Computed values

HSE06 hybrid DFT run on Mn₂TaMoO₆ (#146) finished: calculated band gap E_g = 2.69 eV
DFT (PBE) run on CrB-type YGe finished: calculated band gap E_g = 0.00 eV [experiment: band gap 0 eV (metallic, no gap)]
r2SCAN meta-GGA run on KNiSn₂O₆ (#12) finished: calculated band gap E_g = 0.46 eV
HSE06 hybrid DFT run on BaO (#160) finished: calculated band gap E_g = 3.71 eV [experiment: BaO (rocksalt, Fm-3m): band gap 4.0 eV]
HSE06 hybrid DFT run on Cs₂LiVS₄ (#70) finished: calculated band gap E_g = 2.62 eV
HSE06 hybrid DFT run on AgCuSe (P4/nmm) finished: calculated band gap E_g = 0.00 eV
r2SCAN meta-GGA run on Cu3AsSe4 (Pmn21) finished: calculated band gap E_g = 0.00 eV [experiment: Cu3AsSe4 (I-42m): band gap 0.88 eV (298 K)]
r2SCAN+U+rVV10 run on Mn₄NCl₅ (#82) finished: calculated band gap E_g = 2.37 eV
HSE06 hybrid DFT run on NaSnPS (#24) finished: calculated band gap E_g = 2.13 eV
HSE06 hybrid DFT run on Ga₂SnTeSe₂ (#156) finished: calculated band gap E_g = 1.12 eV
HSE06 hybrid DFT run on ZrSn₂O₆ (#136) finished: calculated band gap E_g = 4.33 eV
TASK run on SrLaScO₄ (#12) finished: calculated band gap E_g = 5.13 eV
DFT (PBE) run on Ta₆CoGe₂ (#97) finished: calculated band gap E_g = 0.00 eV
HSEsol run on KCdP (#194) finished: calculated band gap E_g = 1.03 eV
HSE06 hybrid DFT run on K₂PtI₄ (#123) finished: calculated band gap E_g = 2.26 eV
r2SCAN meta-GGA run on LiCuFe₂S₄ (#42) finished: calculated band gap E_g = 1.00 eV
r2SCAN+U run on KBiCrOsO₆ (#146) finished: calculated band gap E_g = 0.65 eV
DFT (PBE) run on CoSbAs (P21/c) finished: calculated band gap E_g = 0.00 eV
HSE06 hybrid DFT run on CsCdAs (#129) finished: calculated band gap E_g = 0.80 eV
DFT (PBE) run on TbPd₂CuIn₂ (#164) (remark: 4f levels left out) finished: calculated band gap E_g = 0.00 eV
r2SCAN meta-GGA run on CuOsF₆ (#148) finished: calculated band gap E_g = 0.09 eV
HSE06 hybrid DFT run on MnO (#119) finished: calculated band gap E_g = 1.77 eV [experiment: MnO (Fm-3m): band gap 3.9 eV]
HSE06 hybrid DFT run on TlAuS₂ (#127) finished: calculated band gap E_g = 0.78 eV
DFT (PBE) run on Li₆AlSi (#166) finished: calculated band gap E_g = 0.00 eV